Calculated properties

monoclinic LiPa₂PuS₄ (P2/m, #10) by r2SCAN -> cell volume per atom 21.0 Å3/atom
rhombohedral La₃Pt₈Au (R3m, #160) by r2SCAN -> cell volume per atom 19.4 Å3/atom
Zr3IrPdAuZn3 (P-6) by r2SCAN -> cell volume per atom 17.5 Å3/atom
trigonal BaMg₂Cl₆ (P3̄1m, #162) by r2SCAN+rVV10 -> cell volume per atom 26.8 Å3/atom
cubic Au₄Si (Im3̄m, #229) by r2SCAN -> cell volume per atom 19.4 Å3/atom
GdPd2O4 (I41/a) by r2SCAN -> cell volume per atom 12.1 Å3/atom
rhombohedral Na₄Pa₃NbN₈ (R3̄m, #166) by r2SCAN -> cell volume per atom 14.6 Å3/atom
Sc7Hf (Immm) by r2SCAN -> cell volume per atom 24.3 Å3/atom
orthorhombic KAg₂ZnF₅ (Immm, #71) by r2SCAN -> cell volume per atom 14.7 Å3/atom
cubic Cu₂AgAu (Fm3̄m, #225) by r2SCAN -> cell volume per atom 14.4 Å3/atom
rhombohedral EuCu₃Se₃ (R3̄, #148) by r2SCAN -> cell volume per atom 20.7 Å3/atom
orthorhombic Ta₂NbW₃ (Cmmm, #65) by r2SCAN -> cell volume per atom 16.8 Å3/atom
triclinic C₁₄H₁₈Cl₂N₂O₂ (P1̄, #2) by r2SCAN+rVV10 -> cell volume per atom 9.1 Å3/atom [expt.: volume 9.64 Å³/atom (200 K, diffraction)]
rhombohedral CeAu₃Al₇ (R3̄c, #167) by r2SCAN -> cell volume per atom 18.3 Å3/atom [expt.: volume 18.19 Å³/atom (diffraction)]
monoclinic Ba₈AgIn₂ (C2/m, #12) by r2SCAN -> cell volume per atom 46.2 Å3/atom
Tl3Bi2I9 (P21/c) by r2SCAN+rVV10 -> cell volume per atom 41.1 Å3/atom
orthorhombic BiCr₂SbO₈ (Cmmm, #65) by r2SCAN+U -> cell volume per atom 11.3 Å3/atom
tetragonal Ba₄PtAg (P4/mmm, #123) by r2SCAN -> cell volume per atom 40.5 Å3/atom
tetragonal ZrMo (P4/nmm, #129) by r2SCAN -> cell volume per atom 19.0 Å3/atom
tetragonal Ce(IO₃)₄ (P4₂/n, #86) by r2SCAN+rVV10 -> cell volume per atom 15.0 Å3/atom [expt.: volume 15.34 Å³/atom (diffraction)]
monoclinic SiTe (Cm, #8) by r2SCAN+rVV10 -> cell volume per atom 30.7 Å3/atom
tetragonal Hf₃MnNi₁₂ (P4/mmm, #123) by r2SCAN -> cell volume per atom 12.3 Å3/atom
orthorhombic K₂AgCuCl₅ (Cmc2₁, #36) by r2SCAN+U+rVV10 -> cell volume per atom 24.5 Å3/atom
SrPdP2 (Cmcm) by r2SCAN -> cell volume per atom 19.7 Å3/atom